Simulation summary

In the lab, bulk CdS (greenockite, P63mc) shows a band gap of 2.4 eV. With HSE06@PBE, we obtain for the (112̄0) facet of wurtzite CdS (#186) (12.4 Å slab) a computed E_g^dir of 2.580 eV.

With vdW-DF, we obtain for the (100) surface of HfNiSi2 (Pmn21) (5.7 Å film) a density of electronic states g(E) within roughly 0.2 eV on either side of the Fermi level of 0.604 states/eV per atom.

Measurements on PbS (Fm-3m) find an ionisation energy of 5 eV (photoemission threshold). Calculations on the (101̄0) facet of hexagonal lead sulfide (PbS) (#186) (14.2 Å slab) with r²SCAN yield an E_vac − E_VBM of 4.99 eV.

Calculations on orthorhombic TiTaAl₂ intermetallic (#47) with MACE-MPA-0 (machine-learned potential) yield a Voigt–Reuss–Hill shear modulus of 68.87 GPa, a polycrystalline Young's modulus (Hill) of 180.2 GPa, a VRH Poisson's ratio of 0.308, a longitudinal wave speed c_L in a polycrystal of 5.870 km s⁻¹, a transverse wave speed c_T in a polycrystalline solid of 3.093 km s⁻¹ and an elastic-constant Debye temperature T_D of 406.0 K.

Calculations on the (110) facet of monoclinic Fe₄Ni₃ intermetallic (#12) (7.9 Å slab) with GGA-PBE yield a total magnetic moment per atom of 1.81 Bohr magnetons per atom.

With PET-OMat-S (machine-learned potential), we obtain for a vanadium substitutional on molybdenum (site 3 of 3) in monoclinic titanium molybdenum nitride (TiMoN₂) (#12) (on 1 of 8 sublattice sites) a ΔE_sub of -1.22 eV.

With GGA-PBE, we obtain for a neutral interstitial copper atom (Cuᵢ) in monoclinic ordered Si₀.₅Ge₀.₅ (#12) (-1% biaxial strain in the (112̄0) plane (cubic {110}), 36-atom supercell, Si-rich conditions) (remark: doubtful: it includes the strain energy of another functional's geometry) an E_form of 1.62 eV.

Calculations on orthorhombic BiScO₂Se (#63) with MACE-MPA-0 (machine-learned potential) (remark: doubtful: the cell and its end members may not have kept one structure) yield a ΔH_mix relative to Bi₂O₂Se (I4/mmm) and Sc₂O₂Se (I4/mmm) of 35.81 meV/atom.

With PET-OMat-S (machine-learned potential), we obtain for Si substituting for C in HfNbC2 (P3m1) (1 in 18) a ΔE_sub of 1.91 eV.

With rSCAN, we obtain for monoclinic ordered In₀.₂Al₀.₈P₀.₅Sb₀.₁As₀.₄ (#8) (remark: doubtful: it includes the strain energy of another functional's geometry) a formation energy from the elements of -0.57 eV atom⁻¹.

With r²SCAN, we obtain for monoclinic PbSn₂GeSi₈ (#8) (remark: doubtful: it includes the strain energy of another functional's geometry) a ΔH_mix relative to Sn₃GeSi₈ (Cm) and Pb₃GeSi₈ (Cm) of 0.059 meV/atom.

With SevenNet-l3i5+D3(BJ) (machine-learned potential), we obtain for rhombohedral ordered Mg₀.₅Zn₀.₅Se (#160) a formation energy from the elements of -0.93 eV atom⁻¹.

With DFT-LDA, we obtain for the (112̄0) facet of rhombohedral GeSe (#160) (3.9 Å slab) (remark: doubtful: it includes the strain energy of another functional's geometry) a γ_surf of 0.38 J/m².

With GGA-PBEsol, we obtain for the (010) facet of orthorhombic indium selenide (InSe) (#58) (22.1 Å slab) a γ_surf of 0.60 J/m².

With PW91, we obtain for CsKAgSbCl6 (F-43m) (remark: doubtful: it includes the strain energy of another functional's geometry) a ΔH_mix relative to Cs₂AgSbCl₆ (Fm3̄m) and K₂AgSbCl₆ (Fm3̄m) of 0.771 meV/atom.

Calculations on a neutral potassium-site vacancy (V_K) in tetragonal NiKPS₄ (#136) (simulation box of 28 atoms) with GGA-PBEsol yield a total spin magnetic moment of the cell of 1 μ_B and a maximum spin magnetic moment on a single atom of 0.176 μ_B.

As measured, BiSb3Te6 (alloy, R-3m) has a band gap of 0.17 eV (FTIR absorption edge). Calculations on monoclinic BiSb₃Te₆ (#6) with PBE+D3 (remark: doubtful: so small a gap may close between the k-points) yield a computed band gap of 0.05 eV.

Experimentally, bulk GeO2 (rutile, P42/mnm) has a band gap of 4.68 eV (10 K, optical absorption). With HSE06@PBE, we obtain for the (101) facet of tetragonal GeO₂ (9.7 Å slab) a computed band gap of 3.48 eV.

Calculations on the (11-20) surface of CdHgS2 (P3m1) (4.2 Å film) with GGA-PBE yield an E_vac − E_VBM of 5.91 eV.

Calculations on the (100) facet of tetragonal CuBiSeO (#129) (7.7 Å slab) with PET-OMat-S (machine-learned potential) yield a γ_surf of 0.39 J/m².

Calculations on trigonal ordered CdTe₀.₁₂₅Se₀.₈₇₅ (#156) with PW91 (remark: doubtful: it includes the strain energy of another functional's geometry) yield a ΔH_mix relative to CdTe (P63mc) and CdSe (P63mc) of 5.397 meV/atom.

With r²SCAN, we obtain for a neutral potassium-site vacancy (V_K) (8-fold site) in orthorhombic K₂PO₃F (#62) (simulation box of 28 atoms) a total spin magnetic moment of the cell of 1 μ_B and a maximum spin magnetic moment on a single atom of 0.139 μ_B.

Calculations on a neutral Nb-on-Ta antisite (5-fold site) in TaNbO5 (Pmm2) (28-atom cell, from the pure elements) with DFT-LDA (remark: doubtful: it includes the strain energy of another functional's geometry) yield an E_form of 0.47 eV.

Calculations on the (111) facet of cubic YPb₃ intermetallic (#221) (11.3 Å slab) with PET-OMat-S (machine-learned potential) yield a γ_surf of 0.32 J/m².

With r²SCAN, we obtain for a sheet of Hf4ZrSe10 (C2/m) (2 layers) an EA of 5.03 eV.

Calculations on a germanium substitutional on nitrogen (Ge_N) (next to 1 Al and 3 Ga) in trigonal ordered Ga₁.₅Al₀.₅NP (#156) (on 1 of 8 sublattice sites) with GGA-PBEsol yield a lattice constant a of 3.542 Å, a c-axis lattice parameter of 11.88 Å, a mean dopant-site bond length (CN = 4) of 2.336 Å and an atomic volume change ΔΩ/Ω_0 of 4.312 %.

With rev-vdW-DF2, we obtain for monoclinic ordered Sn₀.₅Ge₀.₅Sb₂Te₂S₂ (#8) a calculated density of 5.505 g/cm³, an average nearest-neighbor distance of 2.711 Å, a lattice constant a of 27.59 Å, a cell parameter along the b axis of 4.130 Å, a c-axis lattice parameter of 6.973 Å and a β (conventional cell) of 90.97 degrees.

Calculations on monoclinic titanium vanadium oxide (TiVO₄) (#8) with DFT-LDA yield a maximum spin magnetic moment on a single atom of 0.686 μ_B.

When ZnSe (F-43m) is measured, the ionisation energy is 6.7 eV (sum of band gap and electron affinity). With HSE06@PBE, we obtain for the (101̄0) facet of wurtzite ZnSe (#186) (10.3 Å slab) an E_vac − E_VBM of 6.32 eV.

Calculations on Al2B3N5 (R3m) with GGA-PBEsol yield a lattice constant a of 2.785 Å and a c-axis lattice parameter of 34.35 Å.

With GGA-PBE, we obtain for the (112̄0) facet of trigonal ordered In₀.₅Ga₀.₅P (#156) (8.1 Å slab) an average nearest-neighbor distance of 2.405 Å, a z_max − z_min of the slab's atomic positions of 6.734 Å and a smallest interatomic separation of 2.327 Å.

With PBE+D3(BJ), we obtain for a neutral molybdenum self-interstitial (Moᵢ) in monoclinic ReMo₃S₆Se₂ (#8) (simulation box of 24 atoms) (remark: doubtful: the cells may differ in a second way, such as a distortion that only some of them made, so their differences needn't come from the stated change) a density of electronic states g(E) within roughly 0.4 eV on either side of the Fermi level of 0.342 states/eV per atom.